Computed values

Formula; Symmetry; System; Functional; Result; expt.
Cu2SnSe2S; Cc, #9; temperature: 300; Boltzmann equation in r²SCAN; "mean relative phonon linewidth at 300 K (r2SCAN) 3.7 %; wave-like tunneling fraction of the lattice thermal conductivity at 300 K from the Boltzmann transport equation with r2SCAN 2.44 %"; -
Be3Si9B36C; R3m, #160; -; r2SCAN meta-GGA; formation energy from the elements -0.1 eV per atom; -
Sc2Te; Pnma, #62; (101)-oriented surface; r²SCAN+rVV10; surface energy per unit area 1.2 J/m^2; -
Tl2Re3S6; C2/c, #15; -; r²SCAN+rVV10; V/N 22 Å³/atom; -
double perovskite barium magnesium tungstate; Fm-3m, #225; -; r2SCAN meta-GGA; κ_L along the highest-κ direction at 300 K (r2SCAN, BTE) 7.60 W/(m·K); -
foordite (tin niobate); -; -; HSE06 hybrid DFT; theoretical band-gap energy 2.5 eV; band gap = 2.4 eV
AuScO2; P63/mmc; -; r2SCAN meta-GGA; theoretical lowest direct bandgap 2.36 eV; -
ordered Hg0.25Cd0.75Te; I-42m, #121; -; r²SCAN+rVV10; total magnetic moment per atom 0.0 μB per atom; -